Simulation summary

tetragonal Zn3P2 | BLYP | cell volume per atom 20.4 Å^3/atom; vs measured: volume 18.59 Å³/atom (diffraction)
Pt2B (P6_3/mmc) | r²SCAN0 | cell volume per atom 12.6 Å^3/atom
Ba2HgS5 (Pnma) | r²SCAN+D3 | cell volume per atom 27.4 Å^3/atom; vs measured: volume 27.67 Å³/atom (293 K, diffraction)
Si2ON2 (Cmc2_1) | rVV10 | cell volume per atom 12.1 Å^3/atom; vs measured: volume 11.82 Å³/atom (diffraction)
TmNi2B2C (I4/mmm) | vdW-DF-cx | cell volume per atom 10.5 Å^3/atom
Heusler Rh2MnSn (Fm-3m) | vdW-DF3-opt2 | cell volume per atom 15.1 Å^3/atom; vs measured: volume 15.20 Å³/atom (diffraction)
NaSb (P21/c) | r²SCAN+D4 | cell volume per atom 29.4 Å^3/atom; vs measured: volume 29.80 Å³/atom (diffraction)
wittichenite (BiCu3S3) | PBE0 | cell volume per atom 19.9 Å^3/atom; vs measured: volume 19.26 Å³/atom (diffraction)
B19 TiPd (Pmma) | HSE06 | cell volume per atom 15.6 Å^3/atom; vs measured: TiPd (Pm-3m): volume 16.08 Å³/atom (diffraction)
hetaerolite (ZnMn2O4) | B3LYP | cell volume per atom 11.1 Å^3/atom; vs measured: volume 10.80 Å³/atom (diffraction)
BaZnOS (Cmcm) | r²SCAN+rVV10 | cell volume per atom 19.2 Å^3/atom; vs measured: volume 19.47 Å³/atom (240 K, diffraction)
palmierite-type Sr3(PO4)2 | HSEsol | cell volume per atom 12.4 Å^3/atom; vs measured: volume 12.69 Å³/atom (diffraction)
Er3Al5O12 (Ia-3d) | GGA-PBE | cell volume per atom 10.9 Å^3/atom; vs measured: volume 10.72 Å³/atom (102 K, diffraction)
L12 ScPt3 (Pm-3m) | optB88-vdW | cell volume per atom 16.1 Å^3/atom; vs measured: volume 15.50 Å³/atom (diffraction)
Mg3Al2Si3O12 (Ia-3d) | rev-vdW-DF2 | cell volume per atom 9.5 Å^3/atom; vs measured: volume 9.36 Å³/atom (30 K, diffraction)
rock salt SnTe (Fm-3m) | MACE-MPA-0 (a learned potential that was trained on PBE), at its own relaxed structure and not DFT's | cell volume per atom 32.7 Å^3/atom; vs measured: volume 31.55 Å³/atom (diffraction)
SiB6 (Pm-3m) | revTPSS | cell volume per atom 10.0 Å^3/atom; vs measured: volume 10.06 Å³/atom (diffraction)
B2 NiGa (Pm-3m) | r²SCAN | cell volume per atom 12.0 Å^3/atom; vs measured: volume 12.02 Å³/atom (diffraction)
K3Cr2P3S12 (P2_1/c) | HSEsol (remark: it relaxed far from the starting structure) | cell volume per atom 26.7 Å^3/atom; vs measured: volume 26.15 Å³/atom (diffraction)
CdMoTeO6 (P-42_1m) | SCAN | cell volume per atom 14.0 Å^3/atom; vs measured: volume 14.05 Å³/atom (diffraction)
body-centered cubic Ag3PO4 | optB86b-vdW | cell volume per atom 13.7 Å^3/atom; vs measured: volume 13.68 Å³/atom (diffraction)
CdSc2S4 (Fd-3m) | vdW-DF2 | cell volume per atom 23.9 Å^3/atom
PrLuSe3 (Cmcm) | r²SCAN | cell volume per atom 26.4 Å^3/atom; vs measured: volume 25.67 Å³/atom (193 K, diffraction)
Cs3As (P6_3cm) | r²SCAN | cell volume per atom 47.8 Å^3/atom; vs measured: volume 46.77 Å³/atom (293 K, diffraction)
vacancy-ordered double perovskite Cs2SnI6 | LDA | cell volume per atom 39.9 Å^3/atom; vs measured: volume 43.67 Å³/atom (293 K, diffraction)
Ba3Dy2P4S16 (Pbcn) | optB86b-vdW | cell volume per atom 24.5 Å^3/atom; vs measured: volume 24.72 Å³/atom (293 K, diffraction)
ferroelectric LiNbO3 (R3c) | rVV10 | cell volume per atom 10.9 Å^3/atom; vs measured: volume 10.61 Å³/atom (293 K, diffraction)
C15 LaRh2 | GGA-PBE | cell volume per atom 19.0 Å^3/atom; vs measured: volume 18.49 Å³/atom (diffraction)
scheelite-type CaMoO4 | PET-OMATPES (a learned potential that was trained on r²SCAN), at its own relaxed structure and not DFT's | cell volume per atom 13.0 Å^3/atom; vs measured: volume 12.98 Å³/atom (diffraction)
eta-AuSn4 (Ccce) | AM05 | cell volume per atom 24.9 Å^3/atom; vs measured: AuSn4 (Aea2): volume 24.84 Å³/atom (diffraction)
rutile-type OsO2 | HSEsol | cell volume per atom 10.5 Å^3/atom; vs measured: volume 10.75 Å³/atom (diffraction)
ZrGeO4 (I4_1/a) | BLYP | cell volume per atom 11.1 Å^3/atom; vs measured: volume 10.41 Å³/atom (diffraction)